Calculated properties

compound	symmetry	case	theory	remark	result	expt.
AuCuBi2O2S2	P-4m2	-	evGW0@r2SCAN	-	calculated band-gap energy 0.87 eV	-
HfZr3Se12 (hafnium zirconium selenide)	No. 8	uniaxially strained by -3% along [010]	HSE06+D3	-	calculated band-gap energy 0.86 eV	-
Y2InGaC2O2	No. 156	-	SevenNet-0+D3(BJ) (machine-learned potential)	-	heat of formation -1.28 eV/atom	-
Cu2ZnTiS2Se2	No. 42	-	r²SCAN	-	volume per atom 20.3 Å^3/atom	-
intermetallic Fe4PtPdNi2	No. 65	at 5 gigapascals	PBEsol	doubtful	MAE (positive for easy axis) -0.077 meV per atom; magneto-crystalline anisotropy energy (MAE) per volume (positive values favour an easy axis) -1.038 MJ/m³	-
RbAg3S2 (rubidium silver sulfide)	No. 12	-	SevenNet-0+D3(BJ) (machine-learned potential)	-	heat of formation -0.43 eV/atom	-
chromium selenide bromide (CrSeBr)	No. 12	ferromagnetic alignment	GAM	-	largest atomic spin magnetic moment 3.385 Bohr magnetons	-
TiSb3P	No. 6	uniaxially strained by +3% along [010]	PET-OMAD-S (machine-learned potential)	-	strain energy 3.460 meV per atom; σ (uniaxial, tension positive) 1.605 GPa	-
LiSb3O4Br2	No. 38	(100)-plane biaxial strain: +2%	PBEsol	-	volume per atom 17.8 Å^3/atom	-
indium monobismuthide (InBi)	No. 187	-	HISS+SOC	-	volume per atom 29.8 Å^3/atom	InBi (P4/nmm): volume = 29.88 Å³/atom (diffraction)
Mg4ZnHgAs4 (magnesium zinc mercury arsenide)	No. 156	-	r²SCAN	-	median energy of optical transitions 3.523 eV	-
SnH3Br	No. 36	-	LDA	-	harmonic mean of the directional hole effective masses 0.907 m_0	-
Cd6MgZnS6Se2	No. 42	(010)-plane biaxial strain: +2.4%	r²SCAN	-	first-shell Zn bond distance (max.) 2.404 Å; ε_⊥ (normal to the (010) plane) -2.223 %	-
Ir2RhTe8 (iridium rhodium telluride)	No. 2	-	r²SCAN	-	volume per atom 25.0 Å^3/atom	-
Sr2Ag2TiSe5 (strontium silver titanium selenide)	No. 12	-	SevenNet-l3i5 (machine-learned potential)	-	heat of formation -1.14 eV/atom	-
OsTlBr6	R-3m	+1.5% uniaxial strain along [11-20]	SCAN+rVV10	-	largest atomic spin magnetic moment 1.936 Bohr magnetons	-
sulfurous anhydride (SO2)	No. 4	at 1 gigapascals	r2SCAN+D3(BJ)	-	volume per atom 16.0 Å^3/atom	SO2 (Aea2) at ambient pressure: volume = 18.45 Å³/atom (143 K, diffraction)
In4Hf2SiO12	P1	-	PET-MAD-S 1.6 (machine-learned potential)	-	Voigt–Reuss–Hill shear modulus 73.96 GPa; Hill Young's modulus E_H 196.3 GPa; isotropic Poisson ratio (VRH) 0.327; longitudinal wave velocity of the polycrystalline aggregate 6.099 km/s; polycrystalline shear wave velocity 3.090 km/s; θ_D from elastic constants 454.3 K	-
Cs3AsS4	I-43m	-	PET-MAD-S 1.6 (machine-learned potential)	-	volume per atom 36.8 Å^3/atom	-
AgHgS (silver mercury sulfide)	No. 46	-	MACE-MPA-0+D3(BJ) (machine-learned potential)	without LO-TO splitting	highest Γ-point phonon frequency 377 cm⁻¹	-
C24H22N2O4	P-1	at 1.5 GPa	HSE06+D3(BJ)	-	minimum optical phonon frequency ω_min at the Γ point (imaginary modes negative) 37.91 cm⁻¹	-
intermetallic IrCu11	No. 189	-	vdW-DF3-opt1	-	D(E) averaged from about 0.4 eV below to about 0.4 eV above E_F 0.428 states/eV per atom	-
SrRu2SiP	I4mm	-	PBEsol	-	volume per atom 17.3 Å^3/atom	-
Cr3Ge (chromium germanide)	No. 225	-	MACE-MPA-0 (machine-learned potential)	-	Voigt–Reuss–Hill shear modulus 41.71 GPa; Hill Young's modulus E_H 114.6 GPa; elastic stiffness constant C11 193.2 GPa; elastic stiffness constant C12 130.1 GPa; elastic stiffness constant C44 50.31 GPa; isotropic Poisson ratio (VRH) 0.374	-
NaPuCO5	No. 194	(11-20)-plane biaxial strain: +3.6%	PBE0	-	largest atomic spin magnetic moment 2.435 Bohr magnetons	-
intermetallic Sc5Fe4Cu	No. 123	-	PET-OMat-S (machine-learned potential)	without LO-TO splitting	highest Γ-point phonon frequency 245 cm⁻¹	-
BaPbCoGe2 (barium lead cobalt germanide)	No. 107	-	vdW-DF2	-	heat of formation -0.21 eV/atom	-
WTa2S4Se2	P-6m2	-4.5% biaxial strain in the (0001) plane, other dimensions held	r2SCAN+D3(BJ)	-	D(E) averaged from about 0.2 eV below to about 0.2 eV above E_F 0.504 states/eV per atom; strain energy 72.82 meV per atom; mean biaxial stress (tension positive) -13.89 GPa	-
y-YPS	-	(010)-plane biaxial strain: -0.5%	r²SCAN	-	strain energy 0.461 meV per atom; mean biaxial stress (tension positive) -0.911 GPa	-
Al4NP2Sb	No. 25	-	HSE06	-	calculated band-gap energy 0.00 eV	-
Ba2ScBiZr2O9	Cmmm	-	LDA	doubtful: it includes the strain energy of another functional's geometry	heat of formation -3.23 eV/atom	-
intermetallic NiSn	No. 221	-	PBEsol	-	D(E) averaged from about 0.2 eV below to about 0.2 eV above E_F 0.556 states/eV per atom; Fermi-surface average of v_F 5.966 10⁵ m/s	-